rVV10 gives TiCl4 (I-42m) a softest optical mode frequency at q = 0 (negative if unstable) of 65.30 1/cm. r²SCAN predicts that rhombohedral Li2LuO6I (No. 148) (at a pressure of 8 GPa) has a unit cell dimension a of 5.031 Å, a c-axis lattice parameter of 14.50 Å, a crystallographic density D_x of 6.454 g/cm3 and a mean nearest-neighbour distance of 1.899 Å. HSE06 gives trigonal AlB2P3 (No. 156) (+0.75% axial strain in the [0001] direction) an average Poisson strain of -0.120 %. PBEsol predicts that trigonal La3In2Al (No. 164) has a formation enthalpy of -0.46 eV per atom. WC gives γ-TaNO (-4.5% uniaxial deformation along [001], cell otherwise fixed) a strain energy per atom of 38.33 meV atom⁻¹ and a σ_uniaxial (tensile > 0) of -20.87 GPa. PBEsol gives rhombohedral ordered Sr0.5Ca0.5O (No. 166) a softest optical mode frequency at q = 0 (negative if unstable) of 138.4 1/cm, an average electronic part of the relative permittivity of 3.894, a Tr(κ_L)/3 at 300 K of 7.752 W/mK, a κ_L (⊥ c, 300 K) of 7.878 W/mK, a κ_L along the c axis at 300 K of 7.499 W/mK and a κ_l,avg (300 K, no isotope scattering) of 7.800 W/mK. PBEsol gives Ba2PBr (R-3m) (remark: without LO-TO splitting) a maximum zone-center phonon frequency (no LO-TO splitting) of 215 1/cm. PET-OMAD-S (machine-learned potential) predicts that LaAgMgAl4 (P4/mmm) has an average volume per atom of 20.6 Å3/atom. r²SCAN gives orthorhombic ordered In0.25Ga0.5Al0.25As (No. 38) (-3% uniaxial deformation along [100], cell otherwise fixed) a strain energy per atom of 9.269 meV atom⁻¹ and a σ_uniaxial (tensile > 0) of -4.207 GPa. AM05 predicts that tetragonal HgIn2Te4 (No. 111) has a formation enthalpy of -0.28 eV per atom. r²SCAN gives SrMgSSe (R3m) (remark: without LO-TO splitting) a maximum zone-center phonon frequency (no LO-TO splitting) of 267 1/cm. PET-OMat-S (machine-learned potential) gives cubic zinc selenide an average volume per atom of 23.6 Å3/atom. As measured, it has a volume of 22.76 Å³/atom (diffraction).